First-principles data

Q: What does GGA-PBE give for a neutral Pt vacancy (VPt) in L12 PtPd3 (32-site supercell, μ_Pt at the Pt-rich limit)?
A: The formation energy is 1.31 eV.

Q: What does GGA-PBEsol give for the hexagonal Cu2ScN2Cl (11-20) surface (P-6m2, no. 187) (4.8-Å-thick slab)?
A: The work function is 4.72 eV.

Q: What does r²SCAN give for the cubic In3Lu (111) surface (Pm-3m, no. 221) (10.4-Å-thick slab)?
A: The work function is 4.11 eV.

Task: estimate the HSE03 result for an atomically thin sheet of rhombohedral GeSb2Se2Te2 (R3m, no. 160) (thickness of 2 layers) (remark: doubtful: the step to a band edge, which was taken from another method's bands, may not hold here).
Answer: computed band gap 0.21 eV

Task: estimate the DFT-LDA result for the orthorhombic PtGe2 (001) surface (Pnnm, no. 58) (5.8-Å-thick slab) (remark: doubtful: it includes the strain energy of another functional's geometry).
Answer: surface energy 1.28 J/m²

Q: What does PET-MAD-S 1.6 (machine-learned potential) give for monoclinic ZnBeGe2As2P2 (C2, no. 5)?
A: The transverse speed of sound in a polycrystal is 3.324 km/s and the elastic Debye temperature is 403.9 K.

Task: estimate the DFT-LDA result for the tetragonal Al4CuRu (100) surface (I422, no. 97) (6.0-Å-thick slab).
Answer: density of states within about 0.2 eV of the Fermi level 0.681 states/eV per atom

When MgZn2O3 (alloy, P63mc) is measured, the band gap is 3.99 eV (film, optical transmission).
Q: What does DFT-LDA give for Ga substituting for Zn (site 2 of 2) in MgZn2O3 (P63mc) (1 in 12) (remark: doubtful)?
A: The computed widest gap near the Fermi level is 0.752 eV.

Task: estimate the GGA-PBE result for hexagonal AlScN2 (P-6m2, no. 187).
Answer: computed smallest direct gap 1.943 eV

Task: estimate the PBE+D3(BJ) result for a sheet of Sn3SSe5 (R3) (1 layer).
Answer: cleavage energy 0.35 J/m²

Task: estimate the GGA-PBEsol result for the trigonal AlGaInAs3 (11-20) surface (P3m1, no. 156) (8.3-Å-thick slab).
Answer: electron affinity 3.90 eV

Task: estimate the HSE06@PBE result for orthorhombic Mg3CdSeTe3 (Pmm2, no. 25).
Answer: computed band gap 2.49 eV